{"formula": "BeTe", "sg": "F-43m", "case": "+1% uniaxial strain along [111]", "experimental value": "unstrained BeTe (zinc blende (B3), F-43m): bulk modulus 66.8 GPa (powder, 300 K)", "xc": "PBEsol", "K0 [GPa]": 59}
{"formula": "LiAlTe2", "sg": "I-42d", "xc": "PBEsol", "K0 [GPa]": 30}
{"formula": "NaCl-type scandium arsenide", "xc": "PBEsol", "K0 [GPa]": 93}
{"formula": "hexagonal SnAuMg", "sg": "P6₃mc", "xc": "PBEsol", "K0 [GPa]": 66}
{"formula": "ZnSiN2", "sg": "R-3m", "case": "+0.8% biaxial strain in the (0001) plane", "xc": "PBEsol", "K0 [GPa]": 239}
{"formula": "tetragonal AgPt", "sg": "P4/mmm", "xc": "PET-MAD-S 1.6 (machine-learned potential)", "K0 [GPa]": 151}
{"formula": "tetragonal AlGaP₂", "sg": "P4̄m2", "case": "(001)-plane biaxial strain: +1%", "xc": "PBEsol", "K0 [GPa]": 83}
{"formula": "trigonal WAlCN", "sg": "P3m1", "xc": "PBEsol", "K0 [GPa]": 221}